{"compound": "CrB-type ThPt", "method": "r²SCAN", "density [g/cm³]": 14.38, "mean distance to the nearest neighbour [Å]": 3.006, "lattice constant a [Å]": 3.937, "lattice constant b [Å]": 11.26, "lattice constant c [Å]": 4.453, "mean distance from the Pt site to its 9 nearest neighbours [Å]": 3.088, "experimental value": "a = 3.9, b = 11.09, c = 4.454 Å (on the paper's own axes)"}
{"compound": "O6 Si2 Sn1", "space_group": "#5", "method": "PBEsol", "density [g/cm³]": 3.532, "mean distance to the nearest neighbour [Å]": 1.662, "lattice constant a [Å]": 9.199, "lattice constant b [Å]": 4.869, "lattice constant c [Å]": 5.686, "β of the conventional cell [°]": 90.71}
{"compound": "body-centered cubic vanadium", "method": "PBEsol", "density [g/cm³]": 6.534, "mean distance to the nearest neighbour [Å]": 2.562, "lattice constant a [Å]": 2.958, "mean distance from the V site to its 8 nearest neighbours [Å]": 2.562, "experimental value": "density 6.09 g/cm³ (bcc, 293 K), a = 3.024 Å (298 K, X-ray diffraction)"}
{"compound": "ordered Ta0.4Nb0.6C", "space_group": "#166", "method": "r²SCAN", "density [g/cm³]": 10.39, "mean distance to the nearest neighbour [Å]": 2.231, "lattice constant a [Å]": 3.164, "lattice constant c [Å]": 38.75, "mean distance from the C site to its 6 nearest neighbours [Å]": 2.237}
{"compound": "Ge2 O6 Sc1 Ta1", "space_group": "#25", "method": "PBEsol", "density [g/cm³]": 5.922, "mean distance to the nearest neighbour [Å]": 1.943, "lattice constant a [Å]": 3.853, "lattice constant b [Å]": 7.883, "lattice constant c [Å]": 4.313, "mean distance from the Ge site to its 6 nearest neighbours [Å]": 2.405}
{"compound": "Ge1 Nb1 Si1 W1", "space_group": "#25", "method": "r²SCAN", "density [g/cm³]": 9.860, "mean distance to the nearest neighbour [Å]": 2.570, "lattice constant a [Å]": 3.063, "lattice constant b [Å]": 7.491, "lattice constant c [Å]": 5.541, "mean distance from the Nb site to its 12 nearest neighbours [Å]": 2.887}
{"compound": "Bi1 Ca2 O6 Ta1", "space_group": "#123", "method": "LDA", "density [g/cm³]": 6.540, "mean distance to the nearest neighbour [Å]": 2.199, "lattice constant a [Å]": 4.160, "lattice constant c [Å]": 8.305, "mean distance from the Ca site to its 12 nearest neighbours [Å]": 2.941}
{"compound": "molybdenum diboride", "space_group": "#194", "method": "r²SCAN", "density [g/cm³]": 6.820, "mean distance to the nearest neighbour [Å]": 1.948, "lattice constant a [Å]": 2.925, "lattice constant c [Å]": 7.729, "mean distance from the Mo site to its 8 nearest neighbours [Å]": 2.316, "experimental value": "MoB2 (phase not stated): density 7.78 g/cm³ (X-ray density from lattice constants)"}
{"compound": "O6 Ru1 Sr2 Ta1", "space_group": "#123", "method": "PBEsol", "density [g/cm³]": 7.305, "mean distance to the nearest neighbour [Å]": 2.113, "lattice constant a [Å]": 3.986, "lattice constant c [Å]": 7.916, "mean distance from the Sr site to its first shell of neighbours [Å]": 2.660}
{"compound": "ordered Hf2In0.5Al0.5C", "space_group": "#187", "method": "PBE", "density [g/cm³]": 10.55, "mean distance to the nearest neighbour [Å]": 2.474, "lattice constant a [Å]": 3.305, "lattice constant c [Å]": 14.64, "mean distance from the Hf site to its 3 nearest neighbours [Å]": 2.275}
{"compound": "D022 tantalum trialuminide", "method": "PBE", "density [g/cm³]": 6.819, "mean distance to the nearest neighbour [Å]": 2.728, "lattice constant a [Å]": 3.859, "lattice constant c [Å]": 8.567, "mean distance from the Ta site to its 12 nearest neighbours [Å]": 2.831, "experimental value": "density 7.02 g/cm³ (given as specific gravity), a = 3.84, c = 8.56 Å (DO22)"}
{"compound": "Bi1 K1 O6 Ta1 Y1", "space_group": "#99", "method": "PBE", "density [g/cm³]": 5.856, "mean distance to the nearest neighbour [Å]": 2.166, "lattice constant a [Å]": 4.018, "lattice constant c [Å]": 10.78, "mean distance from the Y site to its 12 nearest neighbours [Å]": 2.697}